At the PET-OMat-S (machine-learned potential) level, PbTl (R-3m) shows a V/N of 31.6 Å³/atom.
At the RPBE level, Fe₂Ni (Fm-3m) shows a calculated band gap of 0.00 eV.
At the GGA-PBEsol level, hexagonal WO3 (P6/mmm) (+1.6% uniaxial strain along [0001]) shows a lattice constant a of 7.400 angstrom, a length of lattice vector c of 3.869 angstrom, a density ρ of 6.295 g/cm3, a mean distance to the closest neighbouring atom of 1.912 angstrom, a distance from tungsten to the closest atom in its first coordination shell of 1.905 angstrom and a longest W bond length in the first coordination shell of 1.935 angstrom. In the lab, unstrained WO3 (P6/mmm) shows a = 7.298, c = 3.899 Å (diffraction). In the lab, unstrained WO3 (monoclinic, P21/c) shows a density of 7.2 g/cm³.
At the RPBE level, L10 NiPt (P4/mmm) shows a V/N of 13.7 Å³/atom.
According to r²SCAN, NiAgCu2 (I-4m2) (+2.4% uniaxial strain along [110]) has a lattice constant a of 3.760 angstrom, a length of lattice vector c of 7.194 angstrom, a density ρ of 9.591 g/cm3, a mean distance to the closest neighbouring atom of 2.602 angstrom, a distance from copper to the closest atom in its first coordination shell of 2.602 angstrom and a longest Cu bond length in the first coordination shell of 2.686 angstrom.
According to LDA, α-elemental tin (Fd-3m) has a H_V (empirical estimate) of 4.185 GPa, a longitudinal sound speed in the polycrystalline material of 3.717 km/s, a polycrystalline transverse sound velocity of 2.153 km/s and a θ_D from elastic constants of 221.9 K. Experimentally, Sn (Fd-3m) has a Debye temperature of 210 K (gray). Experimentally, Sn (I41/amd) has a Vickers hardness of 7 kgf/mm² (microhardness), a longitudinal speed of sound of 3.43 km/s and a transverse speed of sound of 1670 m/s (298 K, rolled).
At the PET-OMat-S (machine-learned potential) level, Ge4Si (R-3m) shows a shear modulus (VRH average) of 46.55 GPa, a polycrystalline Young's modulus (Hill) of 111.4 GPa, a single-crystal elastic constant C11 of 130.4 GPa, a single-crystal elastic constant C12 of 30.89 GPa, a single-crystal elastic constant C13 of 22.53 GPa and a single-crystal elastic constant C33 of 137.8 GPa.
According to PBE+D3(BJ), SeTeW (P6₃mc) has a density ρ of 9.859 g/cm3, a mean distance to the closest neighbouring atom of 2.604 angstrom, a lattice constant a of 3.388 angstrom, a length of lattice vector c of 13.23 angstrom and an average distance from the W site to its 6 nearest neighbors of 2.633 angstrom.
According to Tersoff (force field), GeSi₃ (Fmm2) (-1.5% uniaxial strain along [001], other dimensions held) has a strain energy of 1.697 meV/atom and a stress along the uniaxial loading direction (positive for tension) of -1.662 GPa.
At the GGA-PBEsol level, vanadium(IV) oxide (VO₂) (Imma) (no spin) shows a lattice constant a of 3.830 angstrom, a unit-cell parameter b of 5.857 angstrom, a length of lattice vector c of 8.026 angstrom, a density ρ of 3.059 g/cm3 and a mean distance to the closest neighbouring atom of 1.788 angstrom. In experiments on VO2 (P21/c), the density is 4.65 g/cm³.
According to SevenNet-0 (machine-learned potential), CaHf₂O₆Sr (P4/mmm) has a formation enthalpy of -3.34 eV per atom.
According to GGA-PBE, a free-standing 2D crystal of gallium monophosphide (GaP) has an electron affinity (EA) of 4.16 eV.
According to PET-OMAD-S (machine-learned potential), alpha-trigermanium tetranitride (+2% biaxial strain in the (10-10) plane, other dimensions held) has a strain energy of 12.16 meV/atom and a mean in-plane stress σ_∥ (positive = tensile) of 7.655 GPa.
At the r²SCAN level, Se (P3121) (remark: doubtful: it relaxed to a cell whose proportions differ from the given one's by over 8%) shows a θ_D from elastic constants of 142.3 K. Experiment gives Se (P3121) a Debye temperature of 152.5 K (compiled low-temperature limit).
According to rigid-ion Morse (force field), cubic calcium titanium trioxide (Pm-3m) has a V/N of 11.4 Å³/atom. Experiment gives CaTiO3 (Pnma) a volume of 11.18 Å³/atom (diffraction).
At the LDA level, Al₃AuHf₂ (R-3m) (-1.2% biaxial strain in the (11-20) plane) shows a calculated band gap of 0.00 eV.